When BaPtZn2Si [I4mm, No. 107] is calculated with HSEsol, the calculated band gap is 0.00 eV.
When ordered GaP0.5Sb0.5 [R3m, No. 160] (+2.4% [0001] uniaxial strain, lateral dimensions fixed) is calculated with DFT (LDA), the calculated band gap is 0.00 eV.
We ran DSH on dilithium sulfide [Pnma, No. 62] and found that its calculated band gap is 5.87 eV.
We ran DFT-HSE06 on CaIrNiSi2 [I-4m2, No. 119] and found that its calculated band gap is 0.00 eV.
When C2INO [P-1, No. 2] (at 4 gigapascals) is calculated with HSE06+D3, the calculated band gap is 2.31 eV.
When Ti3CrN4 [Pm-3m] is calculated with BEEF-vdW, the calculated band gap is 0.00 eV.
We ran AM05 on CsCl-type AuMg and found that its calculated band gap is 0.00 eV.
We ran HISS+SOC on W4SiC2P [P-6m2, No. 187] (using the Nb4SiC2P cell parameters) and found that its calculated band gap is 0.00 eV.
We ran DFT-r2SCAN on CaAuGaAl2 [I4mm] and found that its calculated band gap is 0.00 eV.
We ran r2SCAN50 on sulvanite-type Cu3NbTe4 and found that its calculated band gap is 3.71 eV.
We ran TPSS on beta-tellurium(VI) oxide and found that its calculated band gap is 1.62 eV. Measurements on TeO3 (R-3c) find an optical gap of 3.1 eV (at an unstated temperature, by diffuse reflectance).
When Cu2MnSnTeSe3 [Cm] is calculated with DFT-HSE06 (remark: doubtful), the calculated band gap is 0.70 eV.